{"formula": "orthorhombic Cd5Zn2Se3Te4", "sg": "Imm2, orthorhombic", "xc": "DFT-PBEsol", "density of states within about 0.4 eV of the Fermi level [states/eV per atom]": 0.342}
{"formula": "monoclinic Sn3PtS2Se6", "sg": "P2/m, monoclinic", "xc": "r2SCAN+D3(BJ)", "volume [Å³/atom]": 24.3}
{"formula": "monoclinic VFe2Pt2", "sg": "C2/m, monoclinic", "xc": "DFT-r2SCAN", "remark": "doubtful: it includes the strain energy of another functional's geometry", "formation energy [eV/atom]": -0.35}
{"formula": "monoclinic C2H3AuClN", "sg": "P21/m, monoclinic", "case": "at 0.5 GPa", "xc": "HSE06+D3(BJ)", "remark": "without LO-TO splitting", "highest zone-center phonon frequency [cm-1]": 3152}
{"formula": "chalcopyrite cadmium tin diphosphide", "case": "+1.8% shear strain between [110] and [001]", "xc": "B3LYP", "calculated smallest direct gap [eV]": 1.385, "lab value": "unstrained CdSnP2 (I-42d): band gap 1.17 eV"}
{"formula": "monoclinic ZrVO4", "sg": "P2/c, monoclinic", "case": "spins ferromagnetic", "xc": "DFT-HSE06", "calculated band gap [eV]": 2.38}
{"formula": "hexagonal Zr2SiC", "sg": "P63/mmc, hexagonal", "xc": "DFT-r2SCAN", "density [g/cm³]": 5.697, "mean distance to the nearest neighbour [Å]": 2.445, "lattice constant a [Å]": 3.324, "lattice constant c [Å]": 13.56, "mean distance from the Si site to its 6 nearest neighbours [Å]": 2.845}
{"formula": "cubic ZrNbMnFe", "sg": "F-43m, cubic", "xc": "DFT-r2SCAN", "bulk modulus [GPa]": 196}
{"formula": "Ba4SnBr10", "sg": "I4/m", "xc": "GAM", "calculated smallest direct gap [eV]": 3.329}
{"formula": "triclinic WSBr2I2", "sg": "P1, triclinic", "xc": "M05-2X", "calculated smallest direct gap [eV]": 4.090}
{"formula": "YPt2B2C", "sg": "I4/mmm", "xc": "DFT-r2SCAN", "volume [Å³/atom]": 12.8}
{"formula": "rhombohedral Zr6Zn7", "sg": "R-3m, rhombohedral", "xc": "DFT-PBEsol", "formation energy [eV/atom]": -0.29}
{"formula": "tetragonal ordered AgIn0.5Ga0.5Te2", "sg": "I-42m, tetragonal", "xc": "DFT-HSE06", "mean electron effective mass [m_e]": 0.07}
{"formula": "orthorhombic cobalt monoboride", "sg": "Pnma, orthorhombic", "case": "+1.5% biaxial strain in the (100) plane, other dimensions held", "xc": "DFT-PBEsol", "density of states within about 0.2 eV of the Fermi level [states/eV per atom]": 0.196, "energy relative to the unstrained cell [meV/atom]": 7.817, "mean in-plane stress, positive in tension [GPa]": 10.92}
{"formula": "trigonal BaTaCoO6", "sg": "P312, trigonal", "case": "on the lattice of BaTaRhO6", "xc": "DFT (LDA)", "net magnetic moment [μB/atom]": 0.22}
{"formula": "tetragonal AgCu3Sn3", "sg": "I4mm, tetragonal", "xc": "MACE-MPA-0 (machine-learned potential)", "volume [Å³/atom]": 19.2}
{"formula": "spinel cadmium thiochromite", "sg": "Fd-3m, cubic", "xc": "DFT-r2SCAN", "calculated band gap [eV]": 1.14, "lab value": "optical gap 1.6 eV (spinel, 298 K)"}
{"formula": "cubic CsRbNaYCl6", "sg": "F-43m, cubic", "case": "-2.4% biaxial strain in the (001) plane, other dimensions held", "xc": "DFT-r2SCAN", "mean electron effective mass [m_e]": 1.34}
{"formula": "cubic PbZrSe3", "sg": "Pm-3m, cubic", "xc": "LDA (VWN)", "calculated band gap [eV]": 0.00}
{"formula": "tetragonal Hf5Mn4Cu", "sg": "P4/mmm, tetragonal", "case": "+2.4% uniaxial strain along [110]", "xc": "WC", "net magnetic moment [μB/atom]": 0.17}
{"formula": "rhombohedral RaPtCl6", "sg": "R-3m, rhombohedral", "xc": "DFT-r2SCAN", "median energy of the optical transitions [eV]": 6.225}
{"formula": "tetragonal CaNi2Sb2", "sg": "I4/mmm, tetragonal", "xc": "r2SCAN+rVV10", "calculated band gap [eV]": 0.00}
{"formula": "trigonal bismuth triselenide", "sg": "P31c, trigonal", "case": "+1% biaxial strain in the (10-10) plane", "xc": "DFT-r2SCAN", "lattice constant c [Å]": 7.545, "density [g/cm³]": 6.961, "mean distance to the nearest neighbour [Å]": 2.703, "shortest distance from Se to its first shell of neighbours [Å]": 2.675, "longest distance from Se to its first shell of neighbours [Å]": 3.097, "strain normal to the (10-10) plane [%]": -0.664, "lab value": "unstrained Bi2Se3 (R-3m): density 7.67 g/cm³"}
{"formula": "tetragonal ordered Cd0.5Hg0.5BeTe2", "sg": "I-42m, tetragonal", "xc": "DFT-HSE06", "lattice constant a [Å]": 6.006, "lattice constant c [Å]": 12.55, "density [g/cm³]": 6.171, "mean distance to the nearest neighbour [Å]": 2.571}